Crystal	Space group	Method	Bulk modulus [GPa]	observed
KZnScSeS2	Cmc21	r²SCAN	34	-
Mg5Ta4O15	P1	r²SCAN	151	-
TiTaC2	R-3m	r²SCAN	298	-
Bi2CrV2WO14	P-1	r2SCAN+rVV10	67	-
KZr3O2N2	P63mc	r²SCAN	164	-
NiTc2O8	P-3c1	r2SCAN+U	16	-
K2Hf6P3Te6	P-31m	r2SCAN+rVV10	50	-
Sm2O3 (samaria)	Ia-3	r²SCAN	141	bulk modulus = 149 GPa (powder, equation of state)